At the r²SCAN level, zinc-blende CdSe shows a volume of 28.9 Å³ per atom. Experiment gives CdSe (P63mc) a volume of 28.05 Å³/atom (diffraction).
According to Stillinger-Weber (force field), ordered Zn0.75Cd0.25Te0.75Se0.25 (R3m, No. 160) has a volume of 28.2 Å³ per atom.
At the PBE+U level, ordered Hf0.5Ti0.5O2 (I41/a, No. 88) shows a volume of 10.9 Å³ per atom.
According to GGA-PBEsol, ordered Ta0.5Nb0.5WS4 (Cmm2, No. 35) has a volume of 19.2 Å³ per atom.
According to MACE-MPA-0 (machine-learned potential), La2RuMnSi2 (P-4m2, No. 115) has a volume of 21.4 Å³ per atom.
At the PET-MAD-S 1.6 (machine-learned potential) level, NaScAg2As2 (P-62m, No. 189) shows a volume of 19.8 Å³ per atom.
At the r²SCAN level, Al4N2SbP (Pm) shows a volume of 16.2 Å³ per atom.
At the GGA-PBEsol level, ordered Mg0.5Zn0.5O (P-4m2, No. 115) shows a volume of 11.8 Å³ per atom.
According to GGA-PBEsol, vacancy-ordered double perovskite Rb2PtI6 has a volume of 38.5 Å³ per atom. Experiment gives it a volume of 39.20 Å³/atom (diffraction).
According to GGA-PBEsol, ordered In0.5Al0.5N (R3m, No. 160) has a volume of 12.9 Å³ per atom.
According to SevenNet-0 (machine-learned potential), RuPtRh2Ni2 (C2/m, No. 12) has a volume of 13.3 Å³ per atom.
According to SevenNet-l3i5 (machine-learned potential), cinnabar-type CdTe has a volume of 32.3 Å³ per atom. Measurements on CdTe (F-43m) find a volume of 34.01 Å³/atom (diffraction).
At the MACE-MPA-0 (machine-learned potential) level, TlPbI3 (Cmcm, No. 63) shows a volume of 43.8 Å³ per atom. Experiment gives it a volume of 40.81 Å³/atom (diffraction).
At the r2SCAN+D3(BJ) level, ScCl3 (R-3, No. 148) shows a volume of 25.5 Å³ per atom. Experiment gives it a volume of 26.11 Å³/atom (293 K, diffraction).
According to PET-OMAD-S (machine-learned potential), WGeSi (C2/m, No. 12) has a volume of 14.1 Å³ per atom.
At the MACE-MPA-0+D3(BJ) (machine-learned potential) level, CaSn3Se3S (Pm-3m, No. 221) shows a volume of 25.9 Å³ per atom.
According to SevenNet-l3i5 (machine-learned potential), TiAl2GaO6 (R3, No. 146) has a volume of 9.6 Å³ per atom.
According to GFN1-xTB (tight binding), SnSi2 (I-4m2, No. 119) has a volume of 25.1 Å³ per atom.
According to GGA-PBEsol, ordered Hg0.5Zn0.5Te (P3m1, No. 156) has a volume of 31.2 Å³ per atom.
At the GGA-PBEsol level, TaNbO5 (P21/m, No. 11) shows a volume of 13.8 Å³ per atom.
According to GGA-PBE, PtPdSi2 (Pmn21, No. 31) has a volume of 15.2 Å³ per atom.
At the PET-OMAD-S (machine-learned potential) level, PbSn4Se5 (I4/mmm, No. 139) shows a volume of 26.7 Å³ per atom.
At the r²SCAN level, CaPt5 (P6/mmm, No. 191) shows a volume of 18.2 Å³ per atom.
According to GGA-PBEsol, rock-salt BaTe (Fm-3m, No. 225) has a volume of 41.9 Å³ per atom. In experiments on it, the volume is 42.62 Å³/atom (diffraction).
At the PBE+D4 level, ordered Ba0.5Sr0.5 (Pm-3m, No. 221) shows a volume of 59.9 Å³ per atom.
According to PBE+D3, AgGaNBr (R3m, No. 160) has a volume of 17.7 Å³ per atom.
At the CHGNet 0.3.0+D3(BJ) (machine-learned potential) level, tetradymite-type Sb2SeTe2 shows a volume of 29.7 Å³ per atom. Experimentally, Sb2SeTe2 (R-3m) has a volume of 30.32 Å³/atom (302 K, diffraction).
At the MACE-MPA-0+D3(BJ) (machine-learned potential) level, ordered Ba0.5Sr0.5Hf0.75Zr0.25O3 (P-1, No. 2) shows a volume of 14.3 Å³ per atom.
At the PET-OMAD-S (machine-learned potential) level, WCu (P4/mmm, No. 123) shows a volume of 13.6 Å³ per atom.
According to MACE-MPA-0 (machine-learned potential), CuAl2-type FeGe2 (remark: not the ground state) has a volume of 14.6 Å³ per atom.
According to PET-OMAD-S+D3(BJ) (machine-learned potential), zincite (ZnO) has a volume of 11.6 Å³ per atom. As measured, it has a volume of 11.90 Å³/atom (293 K, diffraction).
According to GGA-PBE, SrAu5 (P6/mmm, No. 191) has a volume of 21.9 Å³ per atom. In experiments on it, the volume is 21.10 Å³/atom (diffraction).